Calculated properties

We ran SevenNet-0 (machine-learned potential) on monoclinic Mg5Sn2O7 (space group No. 12) and found that its compression modulus is 64 GPa.
We ran PET-MAD-S 1.6 (machine-learned potential) on wurtzite aluminum antimonide and found that its compression modulus is 52 GPa. Experimentally, AlSb (F-43m) has a bulk modulus of 58.1 GPa.
When hexagonal Ta2VN3 (space group No. 174) is calculated with LDA, the compression modulus is 323 GPa.
When LuAg2GaO4 (space group C2/m) is calculated with SevenNet-0 (machine-learned potential), the compression modulus is 122 GPa.
When trigonal VSiC2 (space group No. 156) is calculated with PET-OMat-S (machine-learned potential), the compression modulus is 196 GPa.
We ran PBE on trigonal Zn2NiO3 (space group No. 164) (on the lattice of Mn2NiO3) and found that its compression modulus is 145 GPa.
We ran MACE-MPA-0 (machine-learned potential) on orthorhombic ordered Si0.5Ge0.5O2 (space group No. 65) and found that its compression modulus is 246 GPa.
We ran MACE-MPA-0 (machine-learned potential) on AlTaCSi (space group R3m) and found that its compression modulus is 136 GPa.
We ran PBE+D3(BJ) on rhombohedral AsSbSe2Te (space group No. 160) and found that its compression modulus is 44 GPa.
We ran MACE-MPA-0 (machine-learned potential) on hexagonal CrSn2 (space group No. 181) (remark: not the ground state) and found that its compression modulus is 42 GPa.
We ran PBE on half-Heusler VRuSb (space group No. 216) and found that its compression modulus is 163 GPa.
When MgPb3 (space group Pm-3m) is calculated with PBEsol, the compression modulus is 46 GPa.
We ran GFN1-xTB (tight binding) on orthorhombic InGa3N3Sb (space group No. 25) and found that its compression modulus is 94 GPa.
When trigonal Cu2InGaO4 (space group No. 164) is calculated with PBEsol, the compression modulus is 145 GPa.
When cubic La3Pb (space group No. 221) is calculated with PBEsol, the compression modulus is 46 GPa.
We ran PET-MAD-S 1.6 (machine-learned potential) on trigonal Ag3Bi2PSe6 (space group No. 164) and found that its compression modulus is 61 GPa.
When rhombohedral Zn2HfSiO6 (space group No. 146) is calculated with SevenNet-l3i5 (machine-learned potential), the compression modulus is 134 GPa.
When orthorhombic ZrTaSi2 (space group No. 26) is calculated with PET-OMat-S (machine-learned potential), the compression modulus is 165 GPa.
We ran GFN1-xTB (tight binding) on Ga3Al3AsP5 (space group P1) and found that its compression modulus is 63 GPa.
When TaNbSi (space group P3m1) is calculated with PET-OMAD-S (machine-learned potential), the compression modulus is 167 GPa.
When tetragonal MgCuZn2O4 (space group No. 111) is calculated with SevenNet-0 (machine-learned potential), the compression modulus is 127 GPa.
When cubic potassium hydride (space group No. 225) is calculated with PBEsol, the compression modulus is 15 GPa. Measurements on it find a bulk modulus of 15.6 GPa (powder, high-pressure X-ray diffraction).
When monoclinic ordered Sn0.5Ge0.3Si0.2 (space group No. 8) is calculated with GFN1-xTB (tight binding), the compression modulus is 67 GPa.
When cubic ZrZn3 (space group No. 221) is calculated with WC, the compression modulus is 109 GPa.